Compound; Symmetry; lab value; Method; V/N [A^3/atom]
YScHf2As4; P2/m; -; r2SCAN; 21.0
C12H17NO3; P-1; -; r²SCAN+rVV10; 8.7
Ce4WO10; I4/m; -; r²SCAN+U; 12.7
Ni5InGa2; I4/mmm; -; r2SCAN; 12.3
FrZnF4; I4/mcm; -; r2SCAN; 17.0
Na6AgF12; R-3; -; r2SCAN; 13.7
LiHgPd2F8; C2/m; -; r2SCAN; 13.4
La8MgCo4; C2/m; -; r2SCAN; 29.9
C6H9N3O5; P-1; volume 9.26 Å³/atom (120 K, diffraction); r²SCAN+rVV10; 8.8
C3H11NO7P2Zn; P-1; volume 9.20 Å³/atom (110 K, diffraction); r²SCAN+rVV10; 8.9
ScTa4Mn5; P4/mmm; -; r2SCAN; 15.3
U2Np3ScP6; C2/m; -; r2SCAN; 22.9
LiPdPaTe3; P2_1/m; -; r²SCAN+rVV10; 25.7
Na2PdSe2; Immm; -; r2SCAN; 22.3
GaRhO3; R-3; -; r2SCAN; 10.2
CaLa3Ga4; P4/mmm; -; r2SCAN; 26.3
Sr3PdPt6B2; R-3m; -; r2SCAN; 17.5
RbBrF2; R-3m; -; r2SCAN; 27.0
YCuOTe; P4/nmm; -; r2SCAN; 18.6
Tl3OF; P2_1/m; -; r²SCAN+rVV10; 24.3
PtS6Br2; P-1; -; r²SCAN+rVV10; 24.0
CuAl; P2_13; CuAl (C2/m): volume 14.03 Å³/atom (diffraction); r2SCAN; 13.3
K2EuNb5O15; Pbam; -; r2SCAN; 13.4
LiTlBaCl4; P2_1/m; -; r²SCAN+rVV10; 27.7
Ba2Mg3In5; Ibam; -; r2SCAN; 29.7
YPd4; I4/m; -; r2SCAN; 16.9
Y8FeGa2; C2/m; -; r2SCAN; 27.0
FrNp2O6; P-1; -; r²SCAN+U; 19.6
K3AgMo2O8; P-3m1; -; r2SCAN; 17.2
LaY2In3; P4/mmm; -; r2SCAN; 27.9
hexagonal CsMnF3; -; -; r²SCAN+U; 17.0
RbTl4Br2Cl3; Immm; -; r²SCAN+rVV10; 34.2